According to DFT-HSE06, TlTaF$_{6}$ (space group R-3) has a theoretical bandgap energy of 6.31 eV.
At the GW (G0W0 from r2SCAN) level, NaAu$_{2}$P$_{3}$ (space group C2/c) (start: r²SCAN) shows a theoretical bandgap energy of 1.08 eV.
According to DFT-r2SCAN, Li$_{2}$BeTiO$_{4}$ (space group I-4) has a theoretical bandgap energy of 5.41 eV.
At the DFT-HSE06 level, copper gallium telluride (CuGaTe$_{2}$) (space group Pna2$_{1}$) shows a theoretical bandgap energy of 1.39 eV. As measured, CuGaTe2 (chalcopyrite, I-42d) has a band gap of 1.24 eV.
At the DFT-r2SCAN level, U$_{2}$Ni$_{3}$Si (space group P6$_{3}$/mmc) shows a theoretical bandgap energy of 0.00 eV.
According to rev-vdW-DF2, GaSe$_{6}$Cl$_{3}$ (space group Cm) has a theoretical bandgap energy of 1.42 eV.
According to DFT-PBE, Na$_{3}$ScBr$_{6}$ (space group P2$_{1}$/c) has a theoretical bandgap energy of 3.20 eV.
According to DFT-r2SCAN, CsMn$_{4}$P$_{3}$ (space group P4/mmm) has a theoretical bandgap energy of 0.47 eV.
At the DD-RSH-CAM with spin-orbit coupling level, KBaBiCl6 (space group P-31c) shows a theoretical bandgap energy of 5.50 eV.
According to DFT-HSE06, CdGa$_{2}$GeAs$_{4}$ (space group I-42m) has a theoretical bandgap energy of 0.91 eV.
According to DFT-HSE06, calcite-type gallium borate (space group R-3c) has a theoretical bandgap energy of 6.21 eV.
According to DFT-r2SCAN, NaSnSb (space group P6$_{3}$mc) has a theoretical bandgap energy of 0.11 eV.
According to r2SCAN+rVV10, Cs$_{3}$GaCl$_{6}$ (space group C222$_{1}$) has a theoretical bandgap energy of 4.90 eV.
According to DFT-HSE06, Cs2PbSn (space group Cc) has a theoretical bandgap energy of 1.36 eV.
At the DFT-PBE level, KZnP (space group P6$_{3}$/mmc) shows a theoretical bandgap energy of 0.85 eV.
At the DFT-r2SCAN level, CuMn$_{7}$O$_{12}$ (space group P1) shows a theoretical bandgap energy of 0.00 eV.
According to HSEsol, BeAl$_{2}$Te$_{4}$ (space group I-4) has a theoretical bandgap energy of 2.31 eV.
According to r2SCAN+U, inverse spinel nickel gallate (space group Imma) has a theoretical bandgap energy of 2.05 eV. Measurements on NiGa2O4 (alloy, Fd-3m) find a band gap of 3.8 eV (film, spectroscopic ellipsometry).
According to r2SCAN+rVV10, (H3O)AlF4 (space group P21) has a theoretical bandgap energy of 7.90 eV.
At the GW (G0W0 from HSE06) level, RhAsS (space group Pca2$_{1}$) (start: HSE06) shows a theoretical bandgap energy of 2.12 eV. In the lab, RhAsS (phase not stated) shows a band gap of 1.2 eV.
At the DD-RSH-CAM with spin-orbit coupling level, CaInI$_{3}$ (space group Cmcm) shows a theoretical bandgap energy of 4.00 eV.
According to DFT-r2SCAN, Ac$_{4}$O$_{5}$Te (space group I-4) has a theoretical bandgap energy of 2.55 eV.
At the DFT-r2SCAN level, Pb5Au2Tb (space group Amm2, no. 38) (remark: 4f levels left out) shows a theoretical bandgap energy of 0.00 eV.
At the DFT-PBEsol level, PbPdF$_{6}$ (space group R-3) shows a theoretical bandgap energy of 1.53 eV.
At the r2SCAN+U level, manganese(II) iodide (MnI$_{2}$) (space group P6$_{3}$mc) shows a theoretical bandgap energy of 2.92 eV. As measured, MnI2 (P-3m1) has a band gap of 4.4 eV (film, 1 layer, scanning tunnelling microscopy and spectroscopy).
According to DFT-HSE06, 4H-strontium manganite (space group P6$_{3}$/mmc) has a theoretical bandgap energy of 3.60 eV. In the lab, SrMnO3 (4H hexagonal perovskite, P63/mmc) shows a band gap of 2.5 eV (film, UV-Vis transmission).
According to r2SCAN+rVV10, RbMgP (space group P4/nmm) has a theoretical bandgap energy of 2.12 eV.
According to PBE0, cubic perovskite barium metasilicate has a theoretical bandgap energy of 4.05 eV.
At the r2SCAN+U level, CoFeCrO$_{4}$ (space group Imma) shows a theoretical bandgap energy of 1.86 eV.
At the HSE06 with spin-orbit coupling level, TlAlSi$_{2}$Te$_{6}$ (space group P1) shows a theoretical bandgap energy of 1.84 eV.
According to DFT-r2SCAN, LaIrI (space group P4/nmm) has a theoretical bandgap energy of 0.00 eV.
At the DFT-r2SCAN level, Fe2WO6 (space group Pbcn) shows a theoretical bandgap energy of 1.26 eV.